DFT results

Compound, Symmetry, Case, Functional, Remark, Result, experimental value
Ni2Ge, P63/mmc, "Ta substituting for Ge, 25% Ta", HSE06, -, N(E) within ~0.4 eV of EF 0.422 states/eV per atom, -
TiCoGe, -, "film, in (10-10) orientation,, ~10 Å thick, indexed on the ordered crystal's axes, outermost Co replaced by Ni", PBEsol, -, N(E) within ~0.2 eV of EF 1.031 states/eV per atom, -
orthorhombic Nb₂Tl₅S₄Cl₉, Immm, "Hg substitutional on Tl (6-fold site), 1 of 10 replaced", r²SCAN, -, cell parameter a 6.999 Å; lattice constant b 9.916 Å; lattice parameter c 15.55 Å; average of the 6 shortest interatomic distances from the doping site 3.547 Å; lattice volume change on a per-atom basis 1.006 %, -
tetragonal YNpSb₂, P4/mmm, -, HISS, doubtful: it includes the strain energy of another functional's geometry, formation energy referenced to the Fm-3m phases of NpSb and YSb -218.7 meV/atom, -
orthorhombic La₂Ru₅Si₄, Fmmm, "neutral Si self-interstitial, pure-element reservoirs, 33-atom supercell", r²SCAN+SOC, doubtful: it includes the strain energy of another functional's geometry, formation energy 1.9 eV, -
Nb8AsP7, Amm2, "Bi substituting for P (site 3 of 5), 1 in 14", r²SCAN, -, energy of substitution 3.9 eV, -
La3IrPt2, C2/m, "Fe substituting for Pt (site 1 of 2), 1 in 12", PBEsol, -, N(E) within ~0.4 eV of EF 0.631 states/eV per atom; degree of spin polarisation around EF -7.99 %; net spin magnetic moment per cell 1.095 Bohr magnetons; maximum local spin moment 1.818 Bohr magnetons, -
monoclinic InAl₅Sb₆, Pm, "Sn substitutional on Sb (site 6 of 6), 1 of 12 replaced", PBEsol, -, energy of substitution 1.0 eV, -
orthorhombic BeHgZn₃Te₅, Imm2, "(100)-oriented surface, 8.5 Å thin film", N12, -, VBM depth below vacuum 4.7 eV, -
orthorhombic LaTiO3, Pnma, -, PBEsol, -, N(E) within ~0.4 eV of EF 0.466 states/eV per atom, -
cubic Ni₃In, Pm-3m, -, r²SCAN, -, N(E) within ~0.4 eV of EF 0.732 states/eV per atom; degree of spin polarisation around EF -53.36 %; maximum local spin moment 0.354 Bohr magnetons, -
InGa7Te2Se6, P1, "Sb substituting for Te (next to 1 Ga and 2 In), 1 in 4", PET-OMAD-S+D3(BJ) (machine-learned potential), -, energy of substitution 1.0 eV, -
hexagonal SrNi₂Zn₃, P6/mmm, "Pt substitutional on Ni, 1 of 12 replaced", PBEsol, -, N(E) within ~0.4 eV of EF 0.495 states/eV per atom, -
tetragonal GeSe₂, I-42d, "neutral Ge vacancy, in the germanium-rich limit, using a cell of 30 atoms", SCAN, doubtful: it includes the strain energy of another functional's geometry, formation energy 2.3 eV, -
orthorhombic Ni₃V₂O₈, Cmce, -, SOGGA11, -, maximum local spin moment 1.528 Bohr magnetons, "ordered moment 2.28 μB (single crystal, for Ni, 0.1 K, single-crystal neutron diffraction)"
orthorhombic GaS, Pnnm, -, LDA, -, theoretical largest energy gap near the Fermi level 1.665 eV; theoretical E_gap (HOMO-LUMO) 1.665 eV, GaS (β): band gap 2.5 eV (indirect)
Fr3IrF6, Fm-3m, "neutral F vacancy, 30-atom cell", HSE06, -, theoretical E_gap (HOMO-LUMO) 2.295 eV; net spin magnetic moment per cell 1 Bohr magnetons, -
tetragonal ordered Pd₃PtZn₀.₅Cd₁.₅, I4mm, -, PET-OMat-S (machine-learned potential), -, G_VRH 45.46 GPa; polycrystalline Young's modulus (Hill) 123.0 GPa; largest normal-mode wavenumber at the simulation cell's Brillouin-zone center 190.7 cm-1; Hill-averaged Poisson ratio 0.353; polycrystalline longitudinal sound velocity 4.058 km/s; vt (polycrystal) 1.933 km/s, -
tetragonal TiPt₈, I4/mmm, -, r²SCAN+SOC, -, N(E) within ~0.2 eV of EF 0.896 states/eV per atom, -
tetragonal TiNiSi₂, P4/nmm, "(101)-oriented surface, 9.8 Å thin film", vdW-DF3-opt1, -, N(E) within ~0.2 eV of EF 0.693 states/eV per atom, -
monoclinic ZrS₃, P2₁/m, "Li substitutional on S (site 1 of 3), 1 of 24 replaced", MACE-MPA-0+D3(BJ) (machine-learned potential), -, energy of substitution -0.7 eV, -
Y₂FeGa₆, -, "film, in (111) orientation,, ~15 Å thick, indexed on the ordered crystal's axes, outermost Ga replaced by Al", SOGGA, -, electron work function 4.3 eV, -
tetragonal BaRuP, P4/nmm, "(101)-oriented surface, 14.9 Å thin film", r²SCAN, -, surface energy σ 0.9 J m-2, -
monoclinic Ba₄GeTeBr₂, P2/m, -, r²SCAN, -, compression modulus 22 GPa, -
monoclinic Cu₂BiO₄, C2/c, "Sn substitutional on Bi, 1 of 4 replaced", r²SCAN, -, energy of substitution -1.3 eV, -
tetragonal Rb₂KVOF₅, I4mm, -, vdW-DF2, -, maximum local spin moment 0.977 Bohr magnetons, -
Rb₂NiS₂, -, "film, in (010) orientation,, ~11 Å thick, indexed on the ordered crystal's axes, outermost S replaced by Se", r²SCAN, doubtful: the gap is so narrow that the bands may be crossed or inverted, "theoretical direct gap Eg,dir 0.418 eV", -
trigonal SrSnP₂O₈, P-3, "neutral interstitial H, pure-element reservoirs, 36-atom supercell", optB86b-vdW, doubtful: it includes the strain energy of another functional's geometry, formation energy 1.1 eV, -
rhombohedral ordered Ta₁.₅Nb₁.₅Pt, R32, "(10-10)-oriented surface, 8.4 Å thin film", PBEsol, -, electron work function 4.2 eV, -
monoclinic Pt₃In, C2/m, "neutral interstitial N, periodic cell with 32 atoms", rMS-RPBEl, -, N(E) within ~0.4 eV of EF 0.593 states/eV per atom, -
ZrMoSe4, Cm, -, optPBE-vdW, doubtful: it includes the strain energy of another functional's geometry, heat of formation -0.9 eV/atom, -
Sc4Ru3Co, Fmmm, -, r²SCAN, -, N(E) within ~0.4 eV of EF 0.739 states/eV per atom, -